- monoclinic MgZnSi2O6 (C2/c): r²SCAN volume per atom 10.9 Å³ per atom
- trigonal HgZnSTe (P3m1): LDA volume per atom 25.9 Å³ per atom
- tetragonal KScNb2O6 (P4/mmm): MACE-MPA-0 (machine-learned potential) volume per atom 13.0 Å³ per atom
- rhombohedral ordered Sn0.125Ge0.125Si0.75 (R3m): GFN1-xTB (tight binding) volume per atom 23.2 Å³ per atom
- TaNbO5 (Pm), -1.6% biaxial strain in the (001) plane: PET-OMAD-S (machine-learned potential) volume per atom 13.5 Å³ per atom
- ZrMoN2 (P-3m1): r²SCAN volume per atom 11.1 Å³ per atom
- t-lanthanum niobate: MACE-MPA-0 (machine-learned potential) volume per atom 14.5 Å³ per atom [experiment: LaNbO4 (C2/c): volume 13.95 Å³/atom (diffraction)]
- HfNb2CN2 (P3m1): PET-OMAD-S (machine-learned potential) volume per atom 11.0 Å³ per atom
- orthorhombic nickel germanide (Pnma), -1.5% uniaxial deformation along [100]: PBEsol volume per atom 13.1 Å³ per atom [experiment: unstrained NiGe (Pnma): volume 13.40 Å³/atom (diffraction)]
- chalcopyrite magnesium silicon nitride (I-42d), +1% uniaxial deformation along [001]: PBEsol volume per atom 10.6 Å³ per atom
- orthorhombic ordered Hf0.25Ti0.75Si2 (Amm2), under biaxial strain of -3% in the (100) plane: PBE volume per atom 14.3 Å³ per atom
- ZrSn2Se6 (C2/m): optB88-vdW volume per atom 27.2 Å³ per atom
- tetragonal In2ZnF4 (I4/mmm): r²SCAN volume per atom 16.8 Å³ per atom
- In4Te2SeS (P3m1), P3m1 order with 0% unlike pairs: MACE-MPA-0+D3(BJ) (machine-learned potential) volume per atom 31.8 Å³ per atom
- trigonal lanthanum oxyselenide (P-3m1): PBEsol volume per atom 20.1 Å³ per atom [experiment: volume 20.44 Å³/atom (diffraction)]
- LiSbTe2 (Imma): PET-OMat-S (machine-learned potential) volume per atom 28.6 Å³ per atom
- matlockite-type BaFCl: LDA volume per atom 21.7 Å³ per atom [experiment: volume 23.25 Å³/atom (diffraction)]
- GeSb2Se2Te2 (I-4m2): PET-OMat-S (machine-learned potential) volume per atom 29.9 Å³ per atom
- gallium antimonide-I: PBEsol volume per atom 28.5 Å³ per atom
- rhombohedral AgAl (R-3m), under biaxial strain of +2.4% in the (0001) plane: PBEsol volume per atom 16.8 Å³ per atom
- cubic FeCuMn4O8 (F-43m): CHGNet 0.3.0 (machine-learned potential) (remark: not the ground state) volume per atom 11.2 Å³ per atom
- hexagonal dicalcium silicide (P6_3/mmc): MACE-MPA-0 (machine-learned potential) volume per atom 26.3 Å³ per atom
- cubic WIr2Al (Fm-3m): PBE volume per atom 15.0 Å³ per atom
- monoclinic SnMgSiGeN4 (Cm), under biaxial strain of +1% in the (001) plane: PET-OMAD-S (machine-learned potential) volume per atom 12.8 Å³ per atom